DFT results

Cd4S3Se in P3m1 by PET-OMAD-S (machine-learned potential) => atomic volume 26 Å^3/atom
beta-Zr in #229 by DFT-PBEsol => atomic volume 22 Å^3/atom; vs experiment: volume 23.72 Å³/atom (diffraction)
Ca2BiTaO6 in I4/m by MACE-MPA-0 (machine-learned potential) => atomic volume 15 Å^3/atom
BNbC2 in #160 by DFT-PBE => atomic volume 10 Å^3/atom
ordered W0.5Mo0.5O3 in #123 by PET-OMAD-S (machine-learned potential) => atomic volume 14 Å^3/atom
stannite-type Cu2CdSnSe4 by MACE-MPA-0 (machine-learned potential) => atomic volume 25 Å^3/atom; vs experiment: volume 24.26 Å³/atom (diffraction)
CoPtNi2Si4 in #6, +2% biaxial strain in the (001) plane by DFT (r2SCAN) => atomic volume 13 Å^3/atom
3R-CaSi2 in R-3m, -2.4% biaxial strain in the (0001) plane by DFT-PBEsol => atomic volume 21 Å^3/atom; vs experiment: unstrained CaSi2 (P-3m1): volume 22.25 Å³/atom (diffraction)
HgSiNAs in #156 by DFT (LDA) => atomic volume 18 Å^3/atom
K2TaNbO6 in P4mm, +1.5% uniaxial strain along [100] by PET-MAD-S 1.6 (machine-learned potential) => atomic volume 13 Å^3/atom
ordered HfW0.5Mo1.5N3 in #156, -0.8% uniaxial strain along [0001] by DFT (r2SCAN) => atomic volume 11 Å^3/atom
PbCdSeTe in #160, -1.6% uniaxial strain along [0001] by DFT (r2SCAN) => atomic volume 29 Å^3/atom
Zn6Se3TeS2 in #3 by DFT (r2SCAN) => atomic volume 20 Å^3/atom
W4TiN5 in #87, at 3 GPa by DFT (r2SCAN) => atomic volume 10 Å^3/atom
rock-salt LiBr by DFT (LDA) => atomic volume 19 Å^3/atom; vs experiment: volume 20.81 Å³/atom (diffraction)
zinc-blende HfC, +1.5% uniaxial strain along [001] by DFT-PBE => atomic volume 16 Å^3/atom
ordered In0.5Ga0.5Te0.5Se0.5 in #10, at 1 GPa by PET-OMat-S (machine-learned potential) => atomic volume 26 Å^3/atom
Sr2TiSnO6 in #25 by MACE-MPA-0 (machine-learned potential) => atomic volume 13 Å^3/atom
ordered Zr0.5Ti0.5TaSi2 in #25, -0.75% uniaxial strain along [010] by MACE-MPA-0 (machine-learned potential) => atomic volume 16 Å^3/atom
Ge9Si in R3m, -1.5% biaxial strain in the (0001) plane by DFT (r2SCAN) => atomic volume 22 Å^3/atom
ordered SnS0.5Se1.5 in #164, -1% biaxial strain in the (0001) plane by r²SCAN+D3(BJ) => atomic volume 25 Å^3/atom
rock-salt SiC in #225 by DFT-PBEsol => atomic volume 8 Å^3/atom; vs experiment: SiC (24-layer polytype, R3m): volume 10.37 Å³/atom (diffraction)
AgCuAu2Sn2 in #63, +2.4% biaxial strain in the (001) plane by DFT-PBEsol => atomic volume 19 Å^3/atom
Li2MgPb in #225 by DFT-PBE => atomic volume 20 Å^3/atom; vs experiment: volume 19.49 Å³/atom (diffraction)